Task: estimate the r²SCAN result for WSnO4 (space group Pnna) ((001)-plane biaxial strain: +1.5%) (remark: without LO-TO splitting).
Answer: highest phonon wavenumber at q = 0 (without LO–TO splitting) 971 cm⁻¹
Experimentally, unstrained WSnO4 (Pnna) has a highest zone-centre phonon of 778 cm⁻¹ (powder, micro-Raman spectroscopy).

Task: estimate the HSE06 result for Zn6HfO8 (space group Fm-3m).
Answer: E_f -1.7 eV/atom